Calculated properties

DFT (LDA) gives tungstic oxide (space group Pm-3m, #221) a cell volume per atom of 13.3 A^3/atom. As measured, WO3 (P21/c) has a volume of 13.24 Å³/atom (diffraction).
DFT-PBE gives Cu6ZnBi (space group Pmm2) a cell volume per atom of 14.5 A^3/atom.